Calculated properties

A 2D sheet of CuZnBi (#63) (layer number N = 1) was studied in HSE03, where its computed band gap E_g equals 0.00 eV. Ag3Br2Cl3 (#8) was studied in TM, where its computed band gap E_g equals 0.00 eV. HfZr2S2Se4 (#8) was studied in TM, where its computed band gap E_g equals 0.63 eV. Fe2Co3(10-11) surface (#166) (slab thickness = 8.5 Å) was studied in PBEsol+DMFT (remark: not the ground state), where its computed band gap E_g equals 0.00 eV. Pd3Te2(010) surface (#72) (slab thickness = 5.5 Å) was studied in hybrid DFT (HSE06), where its computed band gap E_g equals 0.00 eV. Within HSEsol, CuAuSn (F-43m) is found to have a computed band gap E_g of 0.00 eV. AuCu2NiSn2(100) surface (#12) (slab thickness = 19.5 Å) was studied in DFT (r2SCAN), where its computed band gap E_g equals 0.00 eV. Within r²SCAN+rVV10, a sheet of Bi2SSeI2 (Pm) (2 layers) is found to have a computed band gap E_g of 1.76 eV. A 2D sheet of SnPt3S4Se4 (#8) (layer number N = 1) was studied in HSE06+D3(BJ), where its computed band gap E_g equals 1.77 eV. Within BEEF-vdW, Ag7Cu2 (#12) is found to have a computed band gap E_g of 0.00 eV. AgAuSn (#216) was studied in hybrid DFT (HSE06), where its computed band gap E_g equals 0.00 eV. Within hybrid DFT (HSE06), CoPTe (#198) is found to have a computed band gap E_g of 1.13 eV. Within hybrid DFT (HSE06), the (110) surface of ZrTa2NbN4 (P4mm) (8.8 Å film) is found to have a computed band gap E_g of 0.00 eV. Zr3TiGe2 (#42) was studied in DFT (r2SCAN), where its computed band gap E_g equals 0.00 eV. Cr4Ga(110) surface (#87) (slab thickness = 9.0 Å) was studied in hybrid DFT (HSE06), where its computed band gap E_g equals 0.00 eV. The (110) surface of Cu4As (I4/m) (12.3 Å film) was studied in hybrid DFT (HSE06), where its computed band gap E_g equals 0.00 eV. Within HSEsol, GdLa2O3(10-10) surface (#164) (slab thickness = 12.2 Å) is found to have a computed band gap E_g of 0.00 eV. Within DFT-LDA, the (11-20) surface of Ti2NAs (R3m) (9.4 Å film) is found to have a computed band gap E_g of 0.00 eV. In3PSb2 (#164) was studied in DFT (PBEsol), where its computed band gap E_g equals 0.00 eV. Nb4Se3S5 (#8) was studied in HSE12, where its computed band gap E_g equals 0.00 eV. Within r²SCAN+D3(BJ), a sheet of Nb2Se3 (P3m1) (2 layers) is found to have a computed band gap E_g of 0.00 eV. Experimentally, bulk Nb2Se3 (P21/m) has a band gap of 0 eV (a metal, no gap). TaNiB (Cmcm) was studied in DFT (r2SCAN), where its computed band gap E_g equals 0.00 eV. Within r²SCAN+D3(BJ), ZrPdIn2 (#123) is found to have a computed band gap E_g of 0.00 eV. Within rVV10, a 2D sheet of CuC4N2H4Cl2 (#12) (3 layers thick) is found to have a computed band gap E_g of 0.50 eV.